Simulation summary

Q: What does PBE give for YTiBSe (P6$_3$mc)?
A: The net magnetic moment is 0.00 μB per atom.

Q: What does HSE06 give for PbBiO$_2$Cl (P4/mmm)?
A: The computed least direct gap is 1.99 eV.
Measurements on PbBiO2Cl (alloy, I4/mmm) find a band gap of 2.55 eV (optical absorption edge).

Q: What does r2SCAN give for LiAgAl2Se4 (I-4)?
A: The formation energy is -1.00 eV per atom.

Q: What does PBE give for Ce2Be10C7 (I4/mmm)?
A: The formation energy is -0.20 eV per atom.

Q: What does r2SCAN, contact part give for ZnMn$_4$Fe$_2$O$_7$ (C2/m) (element: Fe)?
A: The contact hyperfine field at Fe is 28.6 T.

Task: estimate the PBE result for CsAgCl$_4$ (C2/c).
Answer: net magnetic moment 0.00 μB per atom

Task: estimate the r2SCAN result for U5BN4 (I4/m).
Answer: formation energy -1.15 eV per atom

Q: What does r2SCAN give for Rh$_5$Pd$_3$P$_4$ (P$\bar{4}$3m)?
A: The density is 9.23 g/cm³, the energy above competing phases is 20 meV/atom, the cohesive energy is 5.12 eV/atom and the states at Fermi level is 0.29 per eV per atom.

Task: estimate the r2SCAN+D4 result for PCl9 (P4/nmm).
Answer: net magnetic moment 0.00 μB per atom

Task: estimate the r2SCAN+rVV10 result for RbSrCl3 (Pnma).
Answer: net magnetic moment 0.00 μB per atom

Task: estimate the HSE06 result for Ba2Mg(BO3)2 (R-3m).
Answer: net magnetic moment 0.00 μB per atom

Q: What does r2SCAN give for Be(CN)$_2$ (P$\bar{4}$3m)?
A: The density is 1.34 g/cm³, the energy above competing phases is 342 meV/atom and the cohesive energy is 5.86 eV/atom.

Task: estimate the r2SCAN+U result for NiMnAl2O6 (R3).
Answer: largest atomic moment 2.58 μB and lead of parallel spins over the best other order -43 meV per magnetic atom

Task: estimate the r2SCAN+rVV10 result for cubic perovskite RbYbF$_3$ (remark: the magnetic order is undecided).
Answer: net magnetic moment 0.02 μB per atom

Q: What does HSE06 give for BaPb$_2$O$_3$ (Cm)?
A: The computed band gap is 2.10 eV.

Task: estimate the HSEsol result for Cs$_3$Sb$_7$ (R3m).
Answer: volume 46.3 Å³ per atom

Q: What does r2SCAN+rVV10 give for Cu$_2$CdSnTe$_4$ (I$\bar{4}$)?
A: The computed band gap is 0.00 eV.

Task: estimate the r2SCAN+rVV10 result for chromium oxytrifluoride (P4$_2$/mnm) (remark: the magnetic order is undecided).
Answer: net magnetic moment 0.20 μB per atom

Q: What does r2SCAN give for Ra$_2$N$_2$(CN$_2$) (C2/m)?
A: The formation energy is -0.69 eV per atom.

Q: What does r2SCAN+U+rVV10 give for Na$_2$Mn$_3$Cl$_8$ (R$\bar{3}$m)?
A: The computed least direct gap is 4.12 eV.

Q: What does HSE06 give for HoAgSe$_2$ (P2$_1$2$_1$2$_1$) (remark: 4f levels left out)?
A: The computed band gap is 1.99 eV.

Q: What does r2SCAN give for K2Cu3FeS4 (C222)?
A: The volume is 19.4 Å³ per atom.

Task: estimate the PBE result for Ti2CoCu3Al2 (Pn-3m).
Answer: lead of parallel spins over the best other order -28 meV per magnetic atom

Q: What does r2SCAN+rVV10 give for GdCoC$_2$ (Amm2) (remark: the magnetic order is undecided)?
A: The net magnetic moment is 1.74 μB per atom.